Simulation summary

[DFT-HSE06] (0001) C40 NbGe2 surface, 13.5-Å-thick slab: density of states N(E) averaged over approximately E_F ± 0.2 eV = 0.560 states/eV per atom
[DFT-r2SCAN] Ta2NbWC4 (R3m), (11-20) surface, 6.2 Å film: density of states N(E) averaged over approximately E_F ± 0.2 eV = 0.403 states/eV per atom
[DFT-HSE06] (111) Mn3Rh surface (Pm-3m), 8.2-Å-thick slab: density of states N(E) averaged over approximately E_F ± 0.2 eV = 0.762 states/eV per atom
[r2SCAN+SOC] Ta5Mo (P4/mmm): density of states N(E) averaged over approximately E_F ± 0.2 eV = 1.114 states/eV per atom
[PBEsol+SOC] La5P4As, (001) film, about 11 Å thick ({110} on the underlying cubic axes), with Sc for the outermost La: density of states N(E) averaged over approximately E_F ± 0.2 eV = 0.608 states/eV per atom
[DFT-HSE06] (100) Fe7Ni3 surface (C2/m), 12.6-Å-thick slab: density of states N(E) averaged over approximately E_F ± 0.2 eV = 0.356 states/eV per atom, near-E_F spin polarization = -39.08 %, maximum local spin moment = 3.369 μ_B
[DFT-HSE06] Ge3C2 (Imm2): density of states N(E) averaged over approximately E_F ± 0.2 eV = 0.028 states/eV per atom
[mTASK] W2MoSiC4 (P3m1): density of states N(E) averaged over approximately E_F ± 0.2 eV = 0.410 states/eV per atom
[vdW-DF2] (100) BaCuBiAs surface (P4/nmm), 8.7-Å-thick slab: density of states N(E) averaged over approximately E_F ± 0.2 eV = 0.419 states/eV per atom
[r2SCAN+rVV10] (100) FePtCu2 surface (I-4m2), 3.7-Å-thick slab: density of states N(E) averaged over approximately E_F ± 0.2 eV = 0.617 states/eV per atom, maximum local spin moment = 3.448 μ_B
[DFT-PBEsol] (10-10) SrIrZn2 surface (P63/mmc), 11.2-Å-thick slab: density of states N(E) averaged over approximately E_F ± 0.2 eV = 0.403 states/eV per atom
[HISS] Fe3PtNi2, slab cut parallel to the (110) plane, film thickness ~7 Å, plane indexed on the ordered lattice: density of states N(E) averaged over approximately E_F ± 0.2 eV = 0.283 states/eV per atom, near-E_F spin polarization = -11.17 %, maximum local spin moment = 3.448 μ_B
[DFT-r2SCAN] LaZn2As2, slab cut parallel to the (10-11) plane, film thickness ~10 Å, plane indexed on the ordered lattice: density of states N(E) averaged over approximately E_F ± 0.2 eV = 0.405 states/eV per atom
[DFT-r2SCAN] Tb2Pd2In (P4/mbm): density of states N(E) averaged over approximately E_F ± 0.2 eV = 1.064 states/eV per atom, near-E_F spin polarization = -43.20 %, maximum local spin moment = 5.970 μ_B; vs experiment: ordered moment = 8.7 μB (for Tb, 1.7 K, neutron powder diffraction)
[DFT-HSE06] (100) RuNiCuAl2 surface (I4mm), 4.4-Å-thick slab: density of states N(E) averaged over approximately E_F ± 0.2 eV = 0.426 states/eV per atom
[TASK] MgYPd2 (P4/mmm), (110) surface, 4.8 Å film: density of states N(E) averaged over approximately E_F ± 0.2 eV = 0.440 states/eV per atom
[DFT-HSE06] (10-10) Nb2IrAl3 surface (P63/mmc), 4.5-Å-thick slab (remark: doubtful): density of states N(E) averaged over approximately E_F ± 0.2 eV = 0.793 states/eV per atom
[DFT-PBEsol] (110) CaLaZn surface (I4mm), 12.7-Å-thick slab: density of states N(E) averaged over approximately E_F ± 0.2 eV = 1.037 states/eV per atom
[vdW-DF-C09] FeRh4Si2 (R-3m): density of states N(E) averaged over approximately E_F ± 0.2 eV = 0.367 states/eV per atom, near-E_F spin polarization = -3.60 %, maximum local spin moment = 3.067 μ_B
[DFT (LDA)] Ni2AuInSb (P3m1), (11-20) surface, 8.5 Å film: density of states N(E) averaged over approximately E_F ± 0.2 eV = 0.540 states/eV per atom
[DFT-r2SCAN] (10-11) MnFe6Ge6 surface (P6/mmm), 11.3-Å-thick slab: density of states N(E) averaged over approximately E_F ± 0.2 eV = 0.469 states/eV per atom, near-E_F spin polarization = -23.36 %, maximum local spin moment = 4.039 μ_B
[DFT (LDA)] (010) Y5S6 surface (C2/m), 17.3-Å-thick slab: density of states N(E) averaged over approximately E_F ± 0.2 eV = 0.408 states/eV per atom
[DFT-HSE06] (010) NiCu2Sn4 surface (C2/m), 10.3-Å-thick slab: density of states N(E) averaged over approximately E_F ± 0.2 eV = 0.305 states/eV per atom
[DFT-r2SCAN] EuPdGe3 (I4mm), (100) surface, 8.9 Å film: density of states N(E) averaged over approximately E_F ± 0.2 eV = 0.657 states/eV per atom, maximum local spin moment = 6.870 μ_B
[DFT-PBEsol] (010) TlCuTiTe3 surface (P21/m), 5.8-Å-thick slab: density of states N(E) averaged over approximately E_F ± 0.2 eV = 0.550 states/eV per atom
[DFT-HSE06] (11-20) NiCuAl2 surface (R3m), 8.2-Å-thick slab: density of states N(E) averaged over approximately E_F ± 0.2 eV = 0.346 states/eV per atom
[DFT-r2SCAN] (11-20) Pt2Cu3Al2 surface (R3m), 6.9-Å-thick slab: density of states N(E) averaged over approximately E_F ± 0.2 eV = 0.474 states/eV per atom
[mBEEF] Hf2NiC (Cmcm): density of states N(E) averaged over approximately E_F ± 0.2 eV = 0.398 states/eV per atom
[DFT-PBEsol] (110) Fe3CoPtNi surface (P4mm), 7.5-Å-thick slab: density of states N(E) averaged over approximately E_F ± 0.2 eV = 0.957 states/eV per atom, maximum local spin moment = 2.967 μ_B
[DFT-HSE06] ZrTa2Si2 (P4/mbm), (100) surface, 10.3 Å film: density of states N(E) averaged over approximately E_F ± 0.2 eV = 0.506 states/eV per atom
[DFT-HSE06] (11-20) Y2RhZn6 surface (P-3m1), 5.6-Å-thick slab: density of states N(E) averaged over approximately E_F ± 0.2 eV = 0.471 states/eV per atom
[DFT (LDA)] Y3Pt2AgIn3 (P-62m): density of states N(E) averaged over approximately E_F ± 0.2 eV = 0.536 states/eV per atom